Simulation summary

Task: estimate the hybrid DFT (HSE06) result for Sc substituting for Zr in ZrGeO4 (space group C2/c) (1 in 4) (remark: doubtful: a hybrid seldom loses a moment, so this one has probably kept a false state from its start).
Answer: calculated largest gap near E_F 5.598 eV, calculated E_gap (HOMO-LUMO) 0.000 eV, total spin magnetic moment of the cell 0.000 Bohr magnetons and max. atomic spin moment m_s 0.000 Bohr magnetons

Q: What does hybrid DFT (HSE06) give for InGa2Sb3 (space group Cc, No. 9)?
A: The calculated largest gap near E_F is 0.517 eV and the calculated E_gap (HOMO-LUMO) is 0.517 eV.

Q: What does hybrid DFT (HSE06) give for P replacing Se (site 2 of 3) in Ba2GeSe4 (space group P2_1/m, No. 11) (1 in 16)?
A: The calculated largest gap near E_F is 1.552 eV, the calculated E_gap (HOMO-LUMO) is 1.552 eV, the total spin magnetic moment of the cell is 1 Bohr magnetons and the max. atomic spin moment m_s is 0.336 Bohr magnetons.

Task: estimate the DSH result for Al substituting for Ga in orthorhombic LaGaO3 (space group Pnma) (25% Al).
Answer: calculated largest gap near E_F 6.841 eV and calculated E_gap (HOMO-LUMO) 6.841 eV
Experimentally, undoped LaGaO3 (orthorhombic perovskite, Pnma) has a band gap of 4.4 eV.

Q: What does DFT (LDA) give for a neutral missing Pb atom (site 2 of 2) in Mg4Pb4S7Se (space group C2/m, No. 12) (32-atom cell)?
A: The calculated largest gap near E_F is 0.884 eV and the calculated E_gap (HOMO-LUMO) is 0.000 eV.

Task: estimate the DFT (LDA) result for Ge replacing Sb in a sheet of Bi2Sb2Ga2Te9 (1 in 4).
Answer: calculated largest gap near E_F 0.472 eV and calculated E_gap (HOMO-LUMO) 0.000 eV

Task: estimate the HLE16 result for P replacing Se (site 3 of 3) in ordered GaSe0.75S0.25 (space group Pmc2_1, No. 26) (1 in 12).
Answer: calculated largest gap near E_F 1.425 eV and calculated E_gap (HOMO-LUMO) 0.000 eV

Q: What does DD-r2SCANH give for a neutral missing Sc atom in Sc2MoO6 (space group P4_2/mnm, No. 136) (36-atom cell) (remark: doubtful)?
A: The calculated largest gap near E_F is 2.410 eV.

Q: What does DFT-PBEsol give for Br replacing S (site 2 of 6) in a sheet of W4MoS6Te4 (1 in 18) (remark: doubtful)?
A: The calculated largest gap near E_F is 1.293 eV.

Q: What does MN15 give for Rh replacing Co in AuCoS2 (space group R-3m, No. 166) (1 in 7)?
A: The calculated largest gap near E_F is 2.708 eV and the calculated E_gap (HOMO-LUMO) is 2.708 eV.

Q: What does hybrid DFT (HSE06) give for rhombohedral La2MnNiO6?
A: The calculated largest gap near E_F is 2.657 eV, the calculated E_gap (HOMO-LUMO) is 2.657 eV and the max. atomic spin moment m_s is 2.862 Bohr magnetons.
When La2MnNiO6 (P21/c) is measured, the band gap is 1.4 eV. When La2MnNiO6 (double perovskite) is measured, the ordered moment is 3 μB (ceramic, for Mn, neutron diffraction).

Q: What does hybrid DFT (HSE06) give for a neutral missing In atom in Ba3InS4Cl (space group I4/mcm, No. 140) (36-atom cell)?
A: The calculated largest gap near E_F is 1.543 eV, the calculated E_gap (HOMO-LUMO) is 1.543 eV, the total spin magnetic moment of the cell is 1 Bohr magnetons and the max. atomic spin moment m_s is 0.429 Bohr magnetons.